How well do first-principles methods describe KCrF3 (C2/m)?

Volume: calculated: a learned potential, on a structure that the potential relaxed and DFT didn't, by a learned potential, on a structure that it relaxed and DFT didn't 14.26 Å³/atom | measured: 14.55 Å³/atom (diffraction)